Computed values

ordered ZnS0.5Te0.5 in P3m1, No. 156
functional: PBE+D3(BJ)
volume: 23.7 Å³/atom

ordered Mg0.5Hg0.5Te in P3m1, No. 156
functional: SevenNet-0+D3(BJ) (machine-learned potential)
volume: 34.1 Å³/atom

HfVO4 in Cmmm, 1 + 1 superlattice
functional: r2SCAN
volume: 11.1 Å³/atom

Mn2AsP in Pmc21, 1 + 1 superlattice
functional: PBEsol
volume: 12.6 Å³/atom

VW in P4/mmm, No. 123, 3 + 3 superlattice
functional: PET-OMat-S (machine-learned potential)
volume: 14.9 Å³/atom

AlInGa2N2As2 in Pmm2, 2 + 2 superlattice
functional: MACE-MPA-0 (machine-learned potential)
remark: doubtful: it relaxed to a cell whose proportions differ from the given one's by over 8%
volume: 17.5 Å³/atom

2H-WSe2 in P63/mmc
functional: PET-OMat-S+D3(BJ) (machine-learned potential)
volume: 20.0 Å³/atom
measured: volume = 20.26 Å³/atom (diffraction)

SnMgSiGeN4 in Cm, No. 8, 1 + 1 superlattice
functional: PBEsol
volume: 12.6 Å³/atom

Mg2CdAs2 in P-4m2
functional: PBE+D3
volume: 21.9 Å³/atom

RbAu3PI in P3m1, No. 156
functional: PBEsol
volume: 31.1 Å³/atom

Ag2Cu4SnAu in P3m1, No. 156, 1 + 1 superlattice
functional: PET-OMAD-S (machine-learned potential)
volume: 15.3 Å³/atom

TiMoSSe2Te in Pm, 1 + 1 superlattice
functional: rev-vdW-DF2
volume: 21.7 Å³/atom

Ni2MnFe in P-6m2, No. 187, 1 + 1 superlattice
functional: PBEsol
volume: 10.5 Å³/atom

Cs2Se in Fm-3m, No. 225
functional: PBEsol
volume: 47.7 Å³/atom

NaAgAu2O2 in Cmme, No. 67, 1 + 1 superlattice
functional: PBEsol
volume: 17.8 Å³/atom

ordered Al0.25In0.25Ga0.5Sb in Pm, No. 6, 3 + 3 superlattice
functional: PET-OMat-S (machine-learned potential)
volume: 31.7 Å³/atom